monoclinic HgNb2O6 in C2/m | HSE06 hybrid DFT | theoretical smallest direct gap: 4.17 eV
α-trilithium borate | r2SCAN meta-GGA | mean atomic volume: 8.6 Å³ per atom [lab value: volume = 8.74 Å³/atom (diffraction)]
FeAsS in P21/c | r2SCAN meta-GGA | ρ: 6.34 g/cm^3 | decomposition energy ΔE_d (compound minus competing phases): 5 meV/atom | atomisation energy per atom: 3.86 eV atom⁻¹ [lab value: density = 6 g/cm³ (arsenopyrite, given as specific gravity)]
monoclinic FeSiB in C2/m | r2SCAN meta-GGA | mean atomic volume: 10.0 Å³ per atom
orthorhombic SrAl2SiO3N2 in P2_12_12_1 | r2SCAN meta-GGA | ε_inf: 3.28 | wavenumber of the lowest optical phonon at the Γ point: 78 cm^-1 | highest zone-centre vibrational frequency including the LO shift: 1035 cm^-1
tetragonal potassium tetrafluoroiodate(III) in I4/mcm | r2SCAN meta-GGA | mean atomic volume: 19.0 Å³ per atom
orthorhombic dicalcium stannate in Pbam | r2SCAN meta-GGA | bulk modulus B: 132 GPa [lab value: bulk modulus = 125 GPa (orthorhombic Pb2PtO4-type, 300 K, high-pressure synchrotron powder XRD)]
zincblende beryllium selenide | r2SCAN meta-GGA | structural energy difference, rocksalt (RS) minus this structure: 610 meV/atom
cubic Zr3TiO in Pm-3m, (211) surface plane | r2SCAN meta-GGA | work function: 3.59 eV
MgNi4O8 in R-3m | r2SCAN+U | ΔH_f: -1.19 eV atom⁻¹
hexagonal TiFeAs in P-62m, u: 5.9, double counting: fixed, bands: pbesol, kelvin: 600 | PBEsol+DMFT at 600 K with U = 5.9 eV and a fixed double counting | share of the density of states projected onto magnetic ions at the poorer gap edge in dynamical mean-field theory (0 if there is no gap or a wide band sets it): 0.00 %
rhombohedral ScIn3S6 in R3 | r2SCAN+rVV10 | ρ: 4.43 g/cm^3 | decomposition energy ΔE_d (compound minus competing phases): 29 meV/atom | atomisation energy per atom: 4.17 eV atom⁻¹
cubic Mg3Fe20B6 in Fm-3m | r2SCAN+DMFT at 600 K with a fixed double counting | share of the density of states projected onto magnetic ions at the poorer gap edge in dynamical mean-field theory (0 if there is no gap or a wide band sets it): 0.00 % | average long-lived magnetic moment of the Fe atoms from DMFT: 1.10 μB
trigonal Co2CuGe2 in P3m1 | r2SCAN meta-GGA | ΔH_f: 0.03 eV atom⁻¹
LiMgAlF6 in P321 | r2SCAN+rVV10 | net magnetic moment μ: 0.00 μ_B/atom
KCdAs in P4/nmm | r2SCAN+rVV10 | ρ: 4.65 g/cm^3 | decomposition energy ΔE_d (compound minus competing phases): -116 meV/atom | atomisation energy per atom: 2.33 eV atom⁻¹
cubic CaTh3N4 in Pm-3m | r2SCAN+rVV10 | direction-averaged CLTE at 300 K (full QHA with r2SCAN): 6.8 ppm/K | percentage of the positive CTE contribution offset by negative-Grüneisen modes at 300 K (r2SCAN): 1 %
tetragonal ZnInGaS4 in I-4 | r2SCAN meta-GGA | shear elastic modulus: 25 GPa | E: 62 GPa
orthorhombic Fe2NiB in Pnma, (011) surface plane | r2SCAN meta-GGA | γ_surf: 2.43 J m⁻²
monoclinic Fe8Co2Ga in C2/m, (10-1) surface plane | r2SCAN meta-GGA | γ_surf: 2.29 J m⁻²
tetragonal KIrAs in P4/nmm | rev-vdW-DF2 | ΔH_f: -0.36 eV atom⁻¹
beta-uranyl dihydroxide | r2SCAN+rVV10 | ΔH_f: -2.31 eV atom⁻¹ [lab value: formation enthalpy = -1533.9 kJ/mol (β, 298.15 K)]
orthorhombic Sr2La2O5 in Cmce | HSE06 hybrid DFT | theoretical electronic band gap: 4.95 eV
Ba3S4I2 in C2/c | diffusion Monte Carlo on cohesion (with LDA's fixed nodes, against r2SCAN+rVV10) | change in cohesive energy on going from DFT to diffusion QMC: -0.18 eV atom⁻¹